Q: What does r2SCAN+rVV10 give for Al3NP2 (#156)?
A: The average volume per atom is 16.8 Å^3/atom.

Q: What does PBE give for WSi (#187)?
A: The average volume per atom is 15.1 Å^3/atom.

Task: estimate the PBE result for BAlPSb (#156) (at p = 4 GPa).
Answer: average volume per atom 19.0 Å^3/atom

Q: What does LDA give for ordered Sn0.5Ge0.5 (#216)?
A: The average volume per atom is 27.8 Å^3/atom.

Task: estimate the LDA result for TiVO3 (#221) (at p = 4 GPa).
Answer: average volume per atom 10.4 Å^3/atom

Q: What does PBE give for InAl2BSb4 (P3m1)?
A: The average volume per atom is 28.7 Å^3/atom.

As measured, unstrained GaP (F-43m) has a volume of 20.24 Å³/atom (diffraction).
Task: estimate the GFN1-xTB (tight binding) result for gallium phosphide (GaP) (#166) (under biaxial strain of +1% in the (11-20) plane).
Answer: average volume per atom 23.9 Å^3/atom

Q: What does PBE+U give for CrBa2TeO6 (#166)?
A: The average volume per atom is 15.1 Å^3/atom.

Task: estimate the SevenNet-0 (machine-learned potential) result for ordered W0.125Mo0.875N (#8) (under biaxial strain of -3% in the (010) plane).
Answer: average volume per atom 10.1 Å^3/atom

Q: What does rVV10 give for MoPt2SnS8 (#8)?
A: The average volume per atom is 20.7 Å^3/atom.

Q: What does PBEsol give for B2Al3As4Sb (Cm)?
A: The average volume per atom is 20.2 Å^3/atom.

Task: estimate the PBEsol result for bismuth nickelate (BiNiO3) (#161) (under biaxial strain of -0.8% in the (0001) plane).
Answer: average volume per atom 11.0 Å^3/atom

Measurements on PbWO4 (I41/a) at ambient pressure find a volume of 14.81 Å³/atom (290 K, diffraction).
Q: What does r2SCAN give for scheelite-type lead tungstate (at p = 6 GPa)?
A: The average volume per atom is 14.1 Å^3/atom.

Task: estimate the PBE result for NiDyAs (#194).
Answer: average volume per atom 18.2 Å^3/atom

Task: estimate the PBEsol result for Co4WNb (#216).
Answer: average volume per atom 11.9 Å^3/atom

Task: estimate the PBE result for NiMnBa2O6 (#123) ([110] axis strained uniaxially by +0.5%).
Answer: average volume per atom 12.5 Å^3/atom

Q: What does PBE give for AlInPAs (#156)?
A: The average volume per atom is 24.8 Å^3/atom.

In the lab, WS2 (R3m) shows a volume of 17.74 Å³/atom (diffraction).
Task: estimate the PBE+D3(BJ) result for tungsten disulfide (WS2) (#160).
Answer: average volume per atom 17.3 Å^3/atom

Measurements on Te (P3121) find a volume of 33.94 Å³/atom (diffraction).
Task: estimate the PBE result for tellurium-I.
Answer: average volume per atom 35.0 Å^3/atom

Q: What does PET-OMat-S+D3(BJ) (machine-learned potential) give for Bi3Te2Se (#156) (under biaxial strain of -0.5% in the (0001) plane)?
A: The average volume per atom is 32.3 Å^3/atom.

In experiments on unstrained CrSb (P63/mmc), the volume is 19.88 Å³/atom (diffraction).
Q: What does PET-OMat-S (machine-learned potential) give for NiAs-type CrSb (P63/mmc) (+2.4% biaxial strain in the (10-10) plane)?
A: The average volume per atom is 21.1 Å^3/atom.

Experimentally, LaH2 (Fm-3m) has a volume of 15.00 Å³/atom (diffraction).
Task: estimate the PBEsol result for fluorite-type LaH2 (Fm-3m).
Answer: average volume per atom 14.6 Å^3/atom

Task: estimate the PET-OMat-S (machine-learned potential) result for Al4C2Ge (#160) (at p = 16 GPa).
Answer: average volume per atom 12.7 Å^3/atom

Q: What does MACE-MPA-0 (machine-learned potential) give for ordered Sc0.5Al0.5N (#164)?
A: The average volume per atom is 10.0 Å^3/atom.

In experiments on unstrained C (Fd-3m), the volume is 5.67 Å³/atom (323 K, diffraction).
Q: What does Tersoff (force field) give for BC8 carbon (under biaxial strain of -2.4% in the (110) plane)?
A: The average volume per atom is 5.2 Å^3/atom.

In experiments on unstrained Cu2ZnSnSe4 (I-42m), the volume is 22.93 Å³/atom (diffraction).
Task: estimate the PBE+D3(BJ) result for kesterite Cu2ZnSnSe4 (I-4) (+1.2% biaxial strain in the (001) plane).
Answer: average volume per atom 23.5 Å^3/atom

Task: estimate the MACE-MPA-0 (machine-learned potential) result for InAuO (Cmme) (-0.75% biaxial strain in the (001) plane).
Answer: average volume per atom 21.5 Å^3/atom

Q: What does rVV10 give for Ti2MoSe6 (#12)?
A: The average volume per atom is 21.8 Å^3/atom.

Task: estimate the SevenNet-l3i5+D3(BJ) (machine-learned potential) result for Ti2HfBa3O9 (#99) (under biaxial strain of -2.4% in the (001) plane).
Answer: average volume per atom 13.3 Å^3/atom

In experiments on unstrained Cu2SnS3 (Cc), the volume is 20.11 Å³/atom (diffraction).
Task: estimate the PBE result for dicopper tin trisulfide (Cu2SnS3) (#9) (under biaxial strain of -1.2% in the (001) plane).
Answer: average volume per atom 20.3 Å^3/atom

Task: estimate the SevenNet-0 (machine-learned potential) result for GaNi2La2As (#44).
Answer: average volume per atom 21.3 Å^3/atom

Q: What does PBE give for RuH3 (#167)?
A: The average volume per atom is 6.5 Å^3/atom.